Calculated properties

In the lab, ScN (Fm-3m) shows a volume of 10.94 Å³/atom (diffraction). LAK gives zinc-blende ScN a volume of 14.9 Å³/atom.